Simulation summary

- ordered AlSb0.25As0.75 (P-43m), +1.5% biaxial strain in the (001) plane: DFT (r2SCAN) (remark: without LO-TO splitting) highest zone-center phonon 388 cm-1
- zinc-blende mercury selenide, +1.5% biaxial strain in the (001) plane: PET-OMAD-S (machine-learned potential) (remark: without LO-TO splitting) highest zone-center phonon 125 cm-1 [measured: unstrained HgSe (F-43m): highest zone-centre phonon = 132 cm⁻¹ (far-infrared reflectivity)]
- ScCu3Ga2O6 (C2/m): DFT (PBEsol) (remark: without LO-TO splitting) highest zone-center phonon 697 cm-1
- InGa2AlSb4 (Pmm2), at 2 GPa: DFT (r2SCAN) (remark: without LO-TO splitting) highest zone-center phonon 337 cm-1
- Au4In5Ga3 (P-43m): MACE-MPA-0 (machine-learned potential) (remark: without LO-TO splitting) highest zone-center phonon 148 cm-1
- ordered Sc0.25In0.25Al0.5N (I-4): DFT (LDA) (remark: without LO-TO splitting) highest zone-center phonon 685 cm-1
- matlockite-type barium hydride bromide: DFT (PBE) (remark: without LO-TO splitting) highest zone-center phonon 825 cm-1
- PbSnSeTe (R3m), at 1 GPa: DFT (PBE) (remark: without LO-TO splitting) highest zone-center phonon 126 cm-1
- cesium tin(IV) iodide double perovskite, -2% uniaxial strain along [111]: WC (remark: without LO-TO splitting) highest zone-center phonon 165 cm-1
- Li2TaNbS6 (R3): DFT (PBE) (remark: without LO-TO splitting) highest zone-center phonon 442 cm-1
- ordered SnS1.25Se0.75 (Cm): PET-OMAD-S+D3(BJ) (machine-learned potential) (remark: without LO-TO splitting) highest zone-center phonon 331 cm-1
- ordered CdS0.5Se0.5 (P3m1), -2.4% biaxial strain in the (0001) plane: DFT (PBE) (remark: without LO-TO splitting) highest zone-center phonon 256 cm-1
- ZrTaSiGe (Pmm2): PET-MAD-S 1.6 (machine-learned potential) (remark: without LO-TO splitting) highest zone-center phonon 361 cm-1
- YScInN3 (P3m1), +3% biaxial strain in the (0001) plane, other dimensions held: DFT (PBE) (remark: without LO-TO splitting) highest zone-center phonon 530 cm-1
- SrCN2 (R-3m), on the lattice of CaCN2: DFT (r2SCAN) (remark: without LO-TO splitting) highest zone-center phonon 2196 cm-1
- ordered In0.5Al0.5N (P3m1), +1% uniaxial strain along [0001]: MACE-MPA-0 (machine-learned potential) (remark: without LO-TO splitting) highest zone-center phonon 695 cm-1
- α-nickel(II) sulfide, +2% uniaxial strain along [1-100], other dimensions held: DFT (PBEsol) (remark: without LO-TO splitting) highest zone-center phonon 281 cm-1 [measured: unstrained NiS (R3m): highest zone-centre phonon = 370 cm⁻¹ (Raman)]
- NbS2 (niobium disulfide) (R-3m): r2SCAN+rVV10 (remark: without LO-TO splitting) highest zone-center phonon 401 cm-1 [measured: NbS2 (3-layer polytype, R3m): highest zone-centre phonon = 450 cm⁻¹ (Raman spectroscopy)]
- AuAlSe2, sheet, +3% biaxial strain in its plane: DFT (LDA) (remark: without LO-TO splitting) highest zone-center phonon 385 cm-1
- rock-salt titanium nitride: AM05 (remark: without LO-TO splitting) highest zone-center phonon 536 cm-1
- CoPd3SiGe3 (Pm): MACE-MPA-0 (machine-learned potential) (remark: without LO-TO splitting) highest zone-center phonon 274 cm-1
- AlBNAs (P-6m2): PET-MAD-S 1.6+D3(BJ) (machine-learned potential) (remark: without LO-TO splitting) highest zone-center phonon 961 cm-1
- Mg2SnTiO6 (P4mm): DFT (PBE) (remark: without LO-TO splitting) highest zone-center phonon 827 cm-1
- NaHgSc2Te4 (P4/mmm): PET-OMAD-S (machine-learned potential) (remark: without LO-TO splitting) highest zone-center phonon 220 cm-1
- BaSc2SnO6 (R32): rigid-ion Morse (force field) (remark: without LO-TO splitting) highest zone-center phonon 847 cm-1
- TiMoN2 (P4/mmm): PET-OMAD-S (machine-learned potential) (remark: without LO-TO splitting) highest zone-center phonon 563 cm-1
- Li2PdCd (Fm-3m): DFT (PBE) (remark: without LO-TO splitting) highest zone-center phonon 387 cm-1
- MgAl3B8 (Pmmm), +2.4% biaxial strain in the (001) plane: PET-MAD-S 1.6 (machine-learned potential) (remark: without LO-TO splitting) highest zone-center phonon 888 cm-1
- ordered Ge0.5Si0.5S2 (I-4), -1.5% uniaxial strain along [001]: DFT (PBE) (remark: without LO-TO splitting) highest zone-center phonon 512 cm-1
- beta-Si3N4 (P63/m), -2.4% biaxial strain in the (0001) plane: MACE-MPA-0+D3(BJ) (machine-learned potential) (remark: without LO-TO splitting) highest zone-center phonon 1060 cm-1 [measured: unstrained Si3N4 (beta, P63/m): highest zone-centre phonon = 1045 cm⁻¹ (ceramic, 300 K, micro-Raman)]
- ordered In0.5Ga0.5N (P3m1), +0.75% biaxial strain in the (0001) plane: DFT (LDA) (remark: without LO-TO splitting) highest zone-center phonon 659 cm-1
- In3AsSb2 (I-4m2): DFT (r2SCAN) (remark: without LO-TO splitting) highest zone-center phonon 198 cm-1